Calculated properties

ZnGa$_{2}$SiO$_{6}$ in #164, lattice fixed to that of ZnGa$_{2}$GeO$_{6}$
functional: HISS
calculated E$_{g}$: 3.0 eV

Be2Zn3SSe4 in R3m
functional: DFT-PBEsol
electron effective mass m*: 0.17 m_e

intermetallic Au$_{2}$NaAg$_{5}$ in #65
functional: DFT-r2SCAN
transverse elastic wave velocity in the polycrystal: 1.571 km s⁻¹
Debye characteristic temperature from elastic data: 202.3 K

cesium rubidium mercury telluride (CsRbHgTe) in #216
functional: WC
remark: without LO-TO splitting
highest-frequency Γ mode without LO–TO splitting: 78 cm^-1

intermetallic WRu in #146, lattice fixed to that of WMo
functional: optB88-vdW
electronic density of states near the Fermi level (within about 0.2 eV): 1.032 states/eV per atom

Ag4S3O3 in P1
functional: DFT-r2SCAN
remark: doubtful: the gap is so narrow that the bands may be inverted
directionally averaged hole effective mass (harmonic mean): 1.785 m_e

potassium tantalum niobium oxide (K$_{2}$TaNbO$_{6}$) in #44, (010) in-plane biaxial strain of -1%
functional: rev-vdW-DF2
remark: doubtful: the cell's symmetry or starting geometry may have kept it from a lower structure
calculated minimum direct energy gap: 1.861 eV

RbKMgGeO$_{4}$ in #82
functional: DFT-r2SCAN
mean electronic dielectric constant ε$_{∞}$: 2.694
n$_{avg}$ (long-wavelength limit, mean over directions): 1.641
refractive index difference n$_{e}$ − n$_{o}$: -0.013

hafnium zirconium nitride (Hf$_{2}$ZrN) in #65, uniaxial strain ε = -1.2% along [010]
functional: DFT-r2SCAN
longest N–neighbour distance in the first coordination sphere: 2.441 Å
avg. transverse strain ε$_{T}$: 0.293 %

intermetallic Ti$_{3}$Os in #71
functional: DFT-PBEsol
remark: without LO-TO splitting
highest-frequency Γ mode without LO–TO splitting: 292 cm^-1

thallium indium sulfide (TlInS) in #156
functional: PET-MAD-S 1.6 (machine-learned potential)
highest Γ-point phonon frequency of the simulation cell: 225.4 cm^-1
mixing enthalpy with respect to P-3m1 In$_{2}$S and P-3m1 Tl$_{2}$S: -25.50 meV per atom

ordered SnS$_{1.5}$Te$_{0.5}$ in #164, (0001) in-plane biaxial strain of +0.5%
functional: DD-r2SCANH
calculated E$_{g}$: 1.3 eV

Sr2AgAl in P4/mmm
functional: MACE-MPA-0 (machine-learned potential)
remark: without LO-TO splitting
highest-frequency Γ mode without LO–TO splitting: 165 cm^-1

intermetallic HfPt$_{2}$Ga in #194, (11-20) in-plane biaxial strain of -0.75%
functional: DFT (LDA)
electronic density of states near the Fermi level (within about 0.2 eV): 0.437 states/eV per atom

silver antimonide (Ag$_{3}$Sb) in #59
functional: DFT-HSE06
cell volume per atom: 20 Å³/atom
expt.: volume = 19.03 Å³/atom (diffraction)

Ga$_{2}$AlPTe$_{3}$ in #8
functional: DFT-HSE06
calculated minimum direct energy gap: 0.832 eV

vanadium molybdenum germanide (VMo$_{5}$Ge$_{2}$) in #115
functional: DFT-PBEsol
compression modulus: 250 GPa

intermetallic Ba$_{3}$Mg$_{2}$ in #164
functional: DFT-r2SCAN
electronic density of states near the Fermi level (within about 0.2 eV): 1.268 states/eV per atom
Drude plasma energy ħω_p averaged over directions: 2.560 eV
Drude plasma frequency for light polarized in the basal plane: 2.556 eV
ω$_{p}$ ∥ c: 2.568 eV
mean ρ$_{0}$ × λ over crystal directions: 24.35 10⁻¹⁶ Ω m²
ρλ figure of merit for basal-plane transport: 24.76 10⁻¹⁶ Ω m²

Be$_{2}$Pb$_{2}$P$_{3}$Sb in #5
functional: DFT-HSE06
compression modulus: 65 GPa

KAgCaSeS in P-1
functional: DFT-r2SCAN
heat of formation: -1.3 eV atom⁻¹

lead tin sulfide (Pb$_{3}$SnS$_{4}$) in #12, (001) in-plane biaxial strain of -0.75%
functional: DFT-PBEsol
remark: doubtful: differences from other cells or methods may come from unequal k-meshes, smearings or other settings
lowest zone-centre optic mode frequency (negative when imaginary): 50.26 cm^-1

intermetallic Zr$_{3}$RhAl$_{3}$Sn$_{2}$ in #189
functional: PET-OMat-S (machine-learned potential)
C$_{44}$: 66.56 GPa
Poisson's ratio (Voigt–Reuss–Hill average): 0.301
longitudinal wave speed c$_{L}$ in a polycrystal: 5.063 km s⁻¹
transverse elastic wave velocity in the polycrystal: 2.702 km s⁻¹
Debye characteristic temperature from elastic data: 333.1 K

intermetallic CuPdIn in #12
functional: AM05
remark: doubtful: it includes the strain energy of another functional's geometry
heat of formation: -0.3 eV atom⁻¹

LaYMn$_{2}$Os$_{2}$P$_{4}$ in #21
functional: DFT-r2SCAN
remark: without LO-TO splitting
highest-frequency Γ mode without LO–TO splitting: 468 cm^-1

SrCu$_{2}$SiSe$_{4}$ in #121
functional: DFT-r2SCAN
cell volume per atom: 23 Å³/atom

indium aluminum antimonide (In$_{3}$Al$_{4}$Sb$_{7}$) in #160
functional: r2SCAN+D3(BJ)-ATM
cell volume per atom: 31 Å³/atom

PbZn4S4Te in R3m, on the lattice of CdZn4S4Te
functional: PET-MAD-S 1.6 (machine-learned potential)
remark: without LO-TO splitting
highest-frequency Γ mode without LO–TO splitting: 365 cm^-1

strontium chromium carbide (SrCr$_{2}$C$_{2}$) in #139, (001) in-plane biaxial strain of -1%
functional: DFT-HSE06
magnetization M: 1.0 μ_B/atom

Mg$_{2}$Zn$_{3}$Se$_{3}$Te$_{2}$ in #160
functional: DFT-r2SCAN
calculated E$_{g}$: 1.3 eV

Ag$_{3}$SbSe$_{3}$ in #161, lattice fixed to that of Ag$_{3}$SbS$_{3}$
functional: DFT-HSE06
calculated E$_{g}$: 0.9 eV

CaAgAs in I4/mmm
functional: DFT-r2SCAN
cell volume per atom: 22 Å³/atom
expt.: CaAgAs (P-62m): volume = 21.32 Å³/atom (diffraction)

AlGaN2 in Cmmm
functional: DFT-PBEsol
highest Γ-point phonon frequency of the simulation cell: 764.5 cm^-1
mixing enthalpy with respect to P42/mnm GaN and P42/mnm AlN: 7.377 meV per atom